Computed values

| Compound | Symmetry | Case | Theory | Average volume per atom [Å³ per atom] | measured |
|---|---|---|---|---|---|
| NiS | Fm-3m | -0.5% biaxial strain in the (001) plane | revPBE | 13.3 | unstrained NiS (R3m): volume = 14.02 Å³/atom (diffraction) |